{"formula": "ThNa₂As₂", "sg": "P-3m1, trigonal", "case": "(10-11) slab, 6.9 Å film", "xc": "PBEsol", "computed Eg (direct) [eV]": 0.378}
{"formula": "ordered Hg₀.₅Zn₀.₅Se", "sg": "Pna2₁, orthorhombic", "xc": "HSE06", "computed Eg (direct) [eV]": 1.010}
{"formula": "AgBaSbSe₃", "sg": "P2₁/m, monoclinic", "case": "(010) slab, 8.5 Å film", "xc": "HISS+SOC", "computed Eg (direct) [eV]": 1.935}
{"formula": "Al₂O₃", "sg": "P6₃/mmc, hexagonal", "case": "(10-10) slab, 10.5 Å film", "xc": "r²SCAN+D3(BJ)", "computed Eg (direct) [eV]": 3.161, "experiment": "bulk Al2O3 (α, R-3c): band gap 8.7 eV (single crystal)"}
{"formula": "PtZrSe₄", "sg": "C2/m, monoclinic", "case": "2D sheet, 2 layers", "xc": "HSE06+D3", "computed Eg (direct) [eV]": 1.236}
{"formula": "MgCd2STe2", "sg": "Cm", "xc": "PBEsol+D3(BJ)", "computed Eg (direct) [eV]": 1.023}
{"formula": "Zn₂MgO₃", "sg": "P-3m1, trigonal", "case": "(10-10) slab, 5.2 Å film", "xc": "HSE06", "computed Eg (direct) [eV]": 1.387, "experiment": "Zn2MgO3 (alloy, P63mc): band gap 3.99 eV (film, optical transmission)"}
{"formula": "Cd2ZnSe3", "sg": "P31m", "case": "(10-10) surface, 12.6 Å film", "xc": "HISS", "computed Eg (direct) [eV]": 2.727, "experiment": "bulk Cd2ZnSe3 (alloy, P63mc): band gap 1.99 eV (295 K, photoluminescence)"}
{"formula": "TiSe₂", "sg": "Fd-3m, cubic", "case": "(001) slab, 12.6 Å film", "xc": "HISS", "computed Eg (direct) [eV]": 0.514, "experiment": "TiSe2 (P-3c1): band gap 0.09 eV (film, 3 layers, 10 K, ARPES)"}
{"formula": "TaNa₃S₄", "sg": "I-42m, tetragonal", "case": "(100) slab, 6.2 Å film", "xc": "HSE06", "computed Eg (direct) [eV]": 3.600}
{"formula": "Bi₂BaO₄", "sg": "C2/m, monoclinic", "case": "2D sheet, 1 layer", "xc": "TASK", "remark": "doubtful", "computed Eg (direct) [eV]": 4.621}
{"formula": "PbHfO3", "sg": "C2/m", "xc": "HSE06", "computed Eg (direct) [eV]": 3.852, "experiment": "PbHfO3 (perovskite, Pbam): band gap 3.4 eV (optical measurement)"}
{"formula": "Bi₂CdBa₂", "sg": "Cmc2₁, orthorhombic", "case": "(100) slab, 5.0 Å film", "xc": "r2SCAN", "computed Eg (direct) [eV]": 1.180}
{"formula": "Sn₂CdI₆", "sg": "C2/m, monoclinic", "xc": "r²SCAN+D3(BJ)", "computed Eg (direct) [eV]": 2.226}
{"formula": "Sn₂SrRb₂Se₄", "sg": "C2/m, monoclinic", "case": "(010) slab, 6.3 Å film", "xc": "HISS", "computed Eg (direct) [eV]": 2.522}
{"formula": "HgBeS₂", "sg": "Pmn2₁, orthorhombic", "xc": "r²SCAN+SOC", "computed Eg (direct) [eV]": 1.501}
{"formula": "RhBiBr₆", "sg": "C2, monoclinic", "xc": "HISS", "computed Eg (direct) [eV]": 3.079, "hole eff. mass (directional harmonic avg.) [m_e]": 2.456}
{"formula": "ordered Mg₀.₂Cd₀.₂Zn₀.₆Te", "sg": "Cm, monoclinic", "xc": "HSE06", "computed Eg (direct) [eV]": 2.146}
{"formula": "Ga₂HgSe₂", "case": "(010)-oriented slab, about 9 Å thick ({11-20} on the underlying hexagonal axes), with Te for the outermost Se", "xc": "sX-LDA", "computed Eg (direct) [eV]": 0.776}
{"formula": "In2GaAlTe4", "sg": "I-42m", "case": "(100) surface, 12.4 Å film", "xc": "PBEsol", "remark": "doubtful: the gap is so narrow that the bands may be crossed or inverted", "computed Eg (direct) [eV]": 0.139}
{"formula": "ordered In₀.₅Ga₀.₅S", "sg": "P2₁/m, monoclinic", "case": "(010) slab, 11.0 Å film", "xc": "HISS", "computed Eg (direct) [eV]": 2.374}
{"formula": "CdO", "sg": "I4/mcm, tetragonal", "case": "(100) slab, 7.6 Å film", "xc": "HSE06", "computed Eg (direct) [eV]": 2.452, "experiment": "bulk CdO (rock salt, Fm-3m): smallest direct gap 2.3 eV"}
{"formula": "TeO₂", "sg": "Ima2, orthorhombic", "xc": "r2SCAN", "computed Eg (direct) [eV]": 3.321, "experiment": "TeO2 (alpha-TeO2 (paratellurite), P41212): smallest direct gap 3.79 eV (powder, diffuse reflectance spectroscopy)"}
{"formula": "AlSiCN", "sg": "P3m1, trigonal", "case": "(11-20) slab, 9.3 Å film", "xc": "HSEsol", "computed Eg (direct) [eV]": 3.374}